DFT results

DFT (r2SCAN) predicts that Zn-site Co (6-fold site) in ordered inverse spinel dizinc titanate (1 in 8) has a total magnetic moment per cell of 3 μ_B and a maximum site-projected spin moment of 2.619 μ_B.
HSE03 gives B20 RuGe (space group P213) a calculated maximum bandgap in the neighbourhood of the Fermi energy of 0.479 eV and a calculated electronic gap between occupied and empty levels of 0.479 eV. In the lab, RuGe (P213) shows a band gap of 0.15 eV (B20 cubic, ceramic, electrical resistivity).
PET-MAD-S 1.6 (machine-learned potential) gives Mg$_{6}$S$_{4}$TeSe (space group P1) a bulk elastic modulus of 52 GPa.
hybrid DFT (HSE06) predicts that a neutral Cl self-interstitial in KLiMnCl$_{6}$ (space group P312) (27-atom cell) (remark: doubtful) has a calculated maximum bandgap in the neighbourhood of the Fermi energy of 1.152 eV.